DFT results

compound; symmetry; theory; remark; ΔEf [eV atom⁻¹]; experiment
CdZn2SSe2; I-4m2, no. 119; PBE+D4; -; -0.71; -
TaW; P4/nmm, no. 129; WC; doubtful: it includes the strain energy of another functional's geometry; -0.08; -
Hf2NbN3; P-3m1; DFT-PBE; doubtful: it includes the strain energy of another functional's geometry; -1.60; -
AuAg2In; P-3m1, no. 164; DFT (LDA); -; 0.02; -
InGa2PAs2; I-4m2; DFT (r2SCAN); -; -0.42; -
cubic CsCdBr3; -; PET-OMat-S (machine-learned potential); -; -1.38; CsCdBr3 (P63/mmc): formation enthalpy = -743 kJ/mol, or -1.54 eV/atom (powder, 298.1 K, solution calorimetry)
CaCuSb; P63/mmc, no. 194; PET-MAD-S 1.6 (machine-learned potential); -; -0.79; -
RbN2; I4/mmm; MACE-MPA-0 (machine-learned potential); -; -0.22; -
In2GaAs2Sb; I-4m2, no. 119; DFT (r2SCAN); -; -0.31; -
half-Heusler LiMgP; F-43m, no. 216; PET-OMAD-S (machine-learned potential); -; -0.77; -
ordered Nb0.5Ta0.5; Pm-3m, no. 221; DFT (r2SCAN); -; 0.01; -
YGaN2; P-4m2; DFT-PBEsol; -; -0.90; -
AgCuSn; R3m, no. 160; r²SCAN+SOC; doubtful: it includes the strain energy of another functional's geometry; 0.24; -
B3N2As; I-4m2, no. 119; PET-MAD-S 1.6 (machine-learned potential); -; -0.31; -
Ti2NbCN2; I4/mmm, no. 139; DFT-PBE; -; -1.32; -
In2AlAs2Sb; I-4m2, no. 119; DFT-PBEsol; -; -0.19; -
MgGeN2; R-3m, no. 166; DFT-PBE; doubtful: it includes the strain energy of another functional's geometry; -0.47; -
HfZrC2; P-6m2; DFT-PBEsol; -; -0.66; -
ordered Si0.5Ge0.5O2; Cmmm, no. 65; DFT (LDA); doubtful: it includes the strain energy of another functional's geometry; -2.53; -
MgZn2SSe2; I-4m2, no. 119; WC; doubtful: it includes the strain energy of another functional's geometry; -0.89; -
defect chalcopyrite CdAl2Se4; I-4; DFT-PBEsol; -; -0.77; -
YNiBC; P4/nmm, no. 129; MACE-MPA-0 (machine-learned potential); -; -0.56; -
YHg; Pm-3m, no. 221; LAK; -; -0.28; -
GaAl2P2Sb; P3m1, no. 156; MS2; doubtful: it includes the strain energy of another functional's geometry; -0.47; -